Compound, Symmetry, Case, Method, Remark, Result, measured
BN (boron nitride), "P6̄m2, hexagonal", "point defect V_N⁰ (site 1 of 2), 36-atom cell", r2SCAN+rVV10, -, net magnetic moment of the simulation cell (spin only) 1 Bohr magnetons; largest atomic spin magnetic moment 0.103 Bohr magnetons, -
Sr4SeS3, Pm-3m, -, HSE03, -, theoretical bandgap 3.12 eV, -
Ce-Ga-Al compound CeGa₂Al₂, "I4/mmm, tetragonal", -, PBE, -, V/N 20.0 Å^3/atom, -
InGaSSe, "R3m, rhombohedral", "point defect Pb_In, 1 in 7", MACE-MPA-0+D3(BJ) (machine-learned potential), -, ΔE_sub 1.00 eV, -
cadmium gallium tin oxide Cd₃Ga₂SnO₈, "Cm, monoclinic", -, MS2, -, theoretical bandgap 0.74 eV, -
Ni3Al4, C2/m, "(001) surface, 4.6 Å film", MEAM (force field), -, surface formation energy 1.19 J m⁻², -
lanthanum yttrium aluminum oxide La₃YAl₄O₁₂, "Im3̄m, cubic", -, PBE, -, formation energy from the elements -3.28 eV/atom, -
PtSi (platinum silicide), -, "(010) thin film, about 7 Å thick, with Ti for the outermost Pt", LDA, doubtful, workfunction 3.90 eV, -
Cu-Ni compound Cu₃Ni, "Pm3̄m, cubic", "(111)-oriented surface, 4.1 Å film", PBEsol, doubtful, electronic density of states near the Fermi level (within about 0.2 eV) 0.670 states/eV per atom, -
aluminum indium oxide AlInO₃, "R3c, rhombohedral", "(112̄0)-oriented surface, 7.8 Å film", PBE, -, valence band maximum below the vacuum level 6.53 eV, -
Ta₂GeTe, "Imm2, orthorhombic", -, PET-OMat-S (machine-learned potential), -, lowest zone-center optical phonon frequency (negative if imaginary) 98.46 cm-1, -
Ta-Co-Ag compound TaCo₂Ag, "P4/mmm, tetragonal", -, PBEsol, -, electronic density of states near the Fermi level (within about 0.4 eV) 0.414 states/eV per atom, -
CdI2-type tin diselenide, -, "2D sheet, 5 layers", r2SCAN+rVV10, -, theoretical bandgap 0.77 eV, bulk SnSe2 (P-3m1): band gap 1.03 eV
MgZn3O4, R-3m, "N substituting for O (next to 6 Zn), 1 in 16", PBE, -, "unit-cell parameter a 3.046 Å; unit-cell parameter c 29.91 Å; ⟨d_NN⟩ (dopant site, 6-fold coordination) 2.129 Å; change in average atomic volume -0.019 %", -
KBr (potassium bromide), "R3̄m, rhombohedral", "point defect S_Br, under -2.4% of biaxial strain in the (111) plane, 1 in 16", PBE+D3, -, net magnetic moment of the simulation cell (spin only) 1 Bohr magnetons; largest atomic spin magnetic moment 0.843 Bohr magnetons, -
Fe-Co-Ni compound FeCoNi, "I4mm, tetragonal", "(100)-oriented surface, 4.9 Å film", WC, -, electronic density of states near the Fermi level (within about 0.2 eV) 1.228 states/eV per atom; spin polarization P close to the Fermi level -70.38 %; largest atomic spin magnetic moment 2.914 Bohr magnetons, -
Al₂CTe(112̄0) slab, "R3m, rhombohedral", 5.4 Å film, HSE06, "doubtful: the step to a band edge, which was taken from another method's bands, may not hold here", valence band maximum below the vacuum level 4.79 eV, -
Ta-Cu compound TaCu, "R3̄m, rhombohedral", "(112̄0)-oriented surface, 5.5 Å film", RPBE, doubtful: it includes the strain energy of another functional's geometry, surface formation energy 1.73 J m⁻², -
NaNbO3, R3c, -, r2SCANh, -, theoretical widest gap in the density of states around E_F 4.064 eV; theoretical energy gap between occupied and unoccupied states 4.064 eV, "NaNbO3 (Pbcm): band gap 3.78 eV (295 K, spectroscopic ellipsometry)"
lanthanum nickel iodide La₂Ni₂I, "P6̄m2, hexagonal", "(112̄0)-oriented surface, 8.1 Å film", LDA, -, workfunction 3.26 eV, -
Bi₂Sb₂Se₃Te₃, "Cm, monoclinic", -, PET-MAD-S 1.6 (machine-learned potential), -, lowest zone-center optical phonon frequency (negative if imaginary) 31.41 cm-1, -
Ti₃Co₃GeSi₂, "P6̄2m, hexagonal", -, LDA, -, electronic density of states near the Fermi level (within about 0.4 eV) 0.748 states/eV per atom, -
α′-Ag₃In(111) slab, -, 9.6 Å film, r2SCAN, doubtful, electronic density of states near the Fermi level (within about 0.2 eV) 0.390 states/eV per atom, -
Ga₂SeS, "P3m1, trigonal", "2D sheet, 1 layer", LDA, -, theoretical smallest valence-to-conduction band gap at the same k-point 2.352 eV, -
hafnium zirconium nitride HfZrN₂, "P6̄m2, hexagonal", -, PET-OMAD-S (machine-learned potential), -, formation energy from the elements -1.92 eV/atom, -
Ir-Pt compound Ir₃Pt, "Cmmm, orthorhombic", -, PBE, -, electronic density of states near the Fermi level (within about 0.4 eV) 1.234 states/eV per atom, -
BaSrTi₂O₆ (BST50), "R3m, rhombohedral", "point defect N_O (5-fold site), 16.7% N", PBEsol, -, net magnetic moment of the simulation cell (spin only) 1 Bohr magnetons, -
LiBiO3, R-3, "neutral Bi vacancy, 40-atom cell", PBEsol, -, net magnetic moment of the simulation cell (spin only) 5 Bohr magnetons; largest atomic spin magnetic moment 0.606 Bohr magnetons, -
scandium aluminum nitride ScAlN₂, "Cm, monoclinic", "(010)-oriented surface, 15.4 Å film", PBEsol, -, electron affinity 2.10 eV, -
γ-Ir₂Zn₁₁, -, -, PBEsol, -, formation energy from the elements -0.19 eV/atom, -
tungsten titanium carbide WTiC₂, "R3̄m, rhombohedral", "point defect V_W⁰, 28-atom cell, from the pure elements", SevenNet-0 (machine-learned potential), -, ΔE_f 3.03 eV, -
AlNO₄(001) slab, "P2₁, monoclinic", 7.9 Å film, PBE+D3, -, surface formation energy -1.07 J m⁻², -